Simulation summary

According to PET-OMat-S (machine-learned potential), HgCd2STe2 [C2] has a mean atomic volume of 29.2 Å³ per atom.
At the PET-OMAD-S+D3(BJ) (machine-learned potential) level, Ba2SrWO6 [C2/m] shows a mean atomic volume of 15.3 Å³ per atom.
According to DFT (r2SCAN), KRhSe2 [R3m] (biaxial ε∥ = -1.5%, (0001) plane) has a mean atomic volume of 22.6 Å³ per atom.
According to r2SCAN+D4, InGa3P4 [Pmm2] has a mean atomic volume of 21.3 Å³ per atom.
At the PET-OMat-S (machine-learned potential) level, Al3NAs2 [I-4m2] (+1.5% uniaxial strain along [110]) shows a mean atomic volume of 18.3 Å³ per atom.
According to rVV10, WMo2O8 [P-3m1] (-3% biaxial strain in the (0001) plane) has a mean atomic volume of 15.5 Å³ per atom.
At the PET-OMAD-S+D3(BJ) (machine-learned potential) level, cinnabar (HgS) [P3221] (+2% biaxial strain in the (0001) plane) shows a mean atomic volume of 22.0 Å³ per atom. Measurements on unstrained HgS (P3221) find a volume of 23.55 Å³/atom (diffraction).
According to DFT (LDA), 1T-TiS2 has a mean atomic volume of 17.2 Å³ per atom. In experiments on it, the volume is 18.96 Å³/atom (diffraction).
According to HISS, Sr2CN2F2 [P-3m1] (+0.5% strain applied along the [1-100] axis) has a mean atomic volume of 16.8 Å³ per atom.
According to rigid-ion Morse (force field), B-type Sc2O3 [C2/m] (+0.75% uniaxial strain along [001]) has a mean atomic volume of 11.6 Å³ per atom. As measured, unstrained Sc2O3 (Ia-3) has a volume of 11.92 Å³/atom (diffraction).
At the SevenNet-0+D3(BJ) (machine-learned potential) level, Cs2O8IBr [I-4m2] shows a mean atomic volume of 21.7 Å³ per atom.
At the rMS-RPBEl level, Lu2S [P6_3mc] shows a mean atomic volume of 23.6 Å³ per atom.
According to PET-OMAD-S (machine-learned potential), AlB3AsSb3 [Pmm2] has a mean atomic volume of 19.1 Å³ per atom.
According to MACE-MPA-0 (machine-learned potential), RuAl [P2/m] has a mean atomic volume of 13.9 Å³ per atom. Experiment gives RuAl (Pm-3m) a volume of 13.39 Å³/atom (diffraction).
According to DFT-PBEsol, K4Ta3NbO12 [Im-3m] has a mean atomic volume of 12.7 Å³ per atom.
According to SevenNet-0 (machine-learned potential), Ga2CO [I-42d] has a mean atomic volume of 12.5 Å³ per atom.